Calculated properties

When Mg3CdIn2Bi2 (Fmmm) is calculated with HSE, the volume is 25 Å³ per atom.
When YFI2 (#194) is calculated with r2SCAN+D3(BJ)-ATM, the volume is 28 Å³ per atom.
When A15 triniobium germanide is calculated with OFR2, the volume is 17 Å³ per atom. Experimentally, it has a volume of 17.25 Å³/atom (diffraction).
We ran GGA-PBEsol on mohite (dicopper tin trisulfide) (at 9 GPa) and found that its volume is 18 Å³ per atom. Experiment gives Cu2SnS3 (Cc) at ambient pressure a volume of 20.06 Å³/atom (293 K, diffraction).
When divanadium hydride (#21) is calculated with HSE, the volume is 10 Å³ per atom.
When NbRh (#10) (at 12 GPa) is calculated with optPBE-vdW, the volume is 15 Å³ per atom. In experiments on NbRh (P4/mmm) at ambient pressure, the volume is 15.38 Å³/atom (diffraction).
We ran r2SCAN+D3(BJ)-ATM on ReMoS3Te (#156) (at 1.5 GPa) and found that its volume is 19 Å³ per atom.
When ZrPt5Sb (P4/mmm) is calculated with AM05, the volume is 17 Å³ per atom.
When CaAu2 (Imma) is calculated with GGA-PBEsol, the volume is 22 Å³ per atom. As measured, it has a volume of 21.88 Å³/atom (diffraction).
When Mo2Ru3Al2Rh (#38) is calculated with GGA-PBEsol, the volume is 14 Å³ per atom.
When Nb8Cu3Ag (I4mm) is calculated with GGA-PBEsol, the volume is 16 Å³ per atom.
We ran r²SCAN on ZrTiTa2Mo6 (#38) and found that its volume is 17 Å³ per atom.